DFT (PBEsol) predicts that ordered Hf0.5Ti0.5Si0.5Ge0.5 (space group #6) (-1% biaxial strain in the (001) plane) has a density of states within about 0.2 eV of the Fermi energy of 0.340 states/eV per atom, an energy relative to the unstrained structure of 2.592 meV atom⁻¹ and an avg. in-plane stress (+ = tension) of -2.578 GPa. MACE-MPA-0 (machine-learned potential) predicts that MgTeO (space group R3) has a C44 of 15.76 GPa, a ν_VRH of 0.406, a polycrystalline longitudinal elastic wave velocity vl of 3.617 km s⁻¹, a transverse sound velocity vt of the polycrystalline aggregate of 1.437 km s⁻¹ and an elastic Debye temperature θD of 185.5 K. BLYP gives Sn2GeSeTe2 (space group #164) a conduction-band effective mass of 0.13 m0. r2SCAN meta-GGA gives AgCuAl (space group #12) (+1.5% biaxial strain in the (001) plane) a density of states within about 0.2 eV of the Fermi energy of 0.228 states/eV per atom and an avg. in-plane stress (+ = tension) of 0.702 GPa. DFT (PBEsol) gives Ni2SO (space group #123) (remark: doubtful) a formation enthalpy of -0.27 eV per atom. DFT (PBE) predicts that LaSbSc2O6 (space group R32) has a directionally averaged hole effective mass (harmonic mean) of 1.550 m0. DFT (PBE) predicts that Ag2ZnPbS4 (space group #121) has a formation enthalpy of -0.26 eV per atom. rev-vdW-DF2 predicts that MnOF (space group #62) (-1.5% biaxial strain in the (100) plane, other dimensions held) has a mean nearest-neighbor separation of 1.894 Å, a minimum distance from Mn to its nearest neighbors of 1.893 Å and a distance from Mn to its farthest first-shell neighbor of 2.076 Å. GFN1-xTB (tight binding) gives InGa2BP4 (space group P3m1) a volume of 20.6 Å^3/atom. DFT (PBE) gives wurtzite Si0.5Ge0.5 (-4.5% uniaxial strain along [11-20], other dimensions held) a lowest ω_opt(Γ) (< 0 if imaginary) of 67.61 cm-1. vdW-DF predicts that Pb4Sn3Se7 (space group #166) (remark: doubtful) has a directionally averaged hole effective mass (harmonic mean) of 0.132 m0. PW91 gives a sheet of TaWS4 a density of states within about 0.2 eV of the Fermi energy of 0.411 states/eV per atom. r2SCAN meta-GGA gives a sheet of In2TeSe a calculated Eg^dir of 1.588 eV. DFT (PBEsol) gives AgNi2Sb (space group #166) (at 4.5 GPa) a volume of 14.2 Å^3/atom. DFT (PBE) predicts that Cu3Ag3Sn2 (space group #99) (at 10 GPa) has a lattice parameter a of 3.250 Å, a unit-cell parameter c of 12.01 Å, a mass per unit volume of 9.839 g cm⁻³, a mean nearest-neighbor separation of 2.706 Å, a minimum distance from Cu to its nearest neighbors of 2.663 Å and a distance from Cu to its farthest first-shell neighbor of 3.250 Å. DFT-LDA predicts that Zn3BiPAs2 (space group #187) has a formation enthalpy of 0.21 eV per atom. DFT (PBEsol) predicts that Lu2AsPO8 (space group #119) (+1.6% biaxial strain in the (100) plane, other dimensions held) (remark: doubtful) has an energy relative to the unstrained structure of 7.097 meV atom⁻¹. PBE+D3(BJ) predicts that TaO2 (space group #160) has a volume of 12.4 Å^3/atom. Experiment gives TaO2 (I41/a) a volume of 11.31 Å³/atom (diffraction). Stillinger-Weber (force field) gives Zn5Se2Te3 (space group R3m) (+2% biaxial strain in the (10-10) plane) an energy relative to the unstrained structure of 6.843 meV atom⁻¹ and an avg. in-plane stress (+ = tension) of 2.049 GPa. HSE06@PBE gives ordered Cd0.5Zn0.5S (space group #156) a calculated VBM–CBM gap of 2.27 eV. DFT (PBE) predicts that ordered Sn0.5Ge0.5N (space group #46) (+3% biaxial strain in the (010) plane, other dimensions held) has a conduction-band effective mass of 0.30 m0. DFT (PBE) gives Sn5Ge4C (space group #160) a volume of 27.8 Å^3/atom. PET-OMat-S (machine-learned potential) gives Sc2GaN3 (space group #139) (-1.2% uniaxial strain along [001]) a volume of 11.0 Å^3/atom. PBE+D3(BJ) gives ordered In0.25Ga0.75Se0.5S0.5 (space group #156) (+1% biaxial strain in the (0001) plane) a conduction-band effective mass of 0.12 m0.